Calculated properties

[PBE+D3(BJ)] ordered WS₁.₅Se₀.₅ [Pm, No. 6]: average volume per atom = 18 Å3/atom
[rev-vdW-DF2] orthorhombic antimony(III) selenide: average volume per atom = 27 Å3/atom; vs experimental value: volume = 27.09 Å³/atom (diffraction)
[LDA] TiSiC₂ [P3m1, No. 156], -2% biaxial strain in the (0001) plane: average volume per atom = 11 Å3/atom
[MACE-MPA-0 (machine-learned potential)] CoAlNi [P3m1]: average volume per atom = 12 Å3/atom
[PET-OMat-S+D3(BJ) (machine-learned potential)] BiSbSTe₂ [Cm, No. 8], +1.6% biaxial strain in the (100) plane: average volume per atom = 30 Å3/atom
[SevenNet-0 (machine-learned potential)] HfWTi₂O₈ [Pm, No. 6], +0.5% biaxial strain in the (001) plane: average volume per atom = 12 Å3/atom
[r²SCAN] ordered Si₂.₅Ge₀.₅N₄ [Pm, No. 6], +1.5% biaxial strain in the (001) plane: average volume per atom = 11 Å3/atom
[PET-OMat-S (machine-learned potential)] YLaCo₂Si₂ [P4mm, No. 99], at 6 GPa: average volume per atom = 17 Å3/atom
[PET-OMAD-S (machine-learned potential)] niobium(IV) carbide [P6̄m2, No. 187]: average volume per atom = 11 Å3/atom; vs experimental value: NbC (Fm-3m): volume = 11.16 Å³/atom (diffraction)
[GFN1-xTB (tight binding)] Ti₆O [P3̄1m, No. 162]: average volume per atom = 16 Å3/atom; vs experimental value: volume = 15.43 Å³/atom (diffraction)
[PET-OMat-S (machine-learned potential)] CeN₂ [Fm3̄m, No. 225], at 6 GPa: average volume per atom = 13 Å3/atom
[EAM (force field)] TiTa [Cmmm, No. 65], +0.5% biaxial strain in the (010) plane: average volume per atom = 18 Å3/atom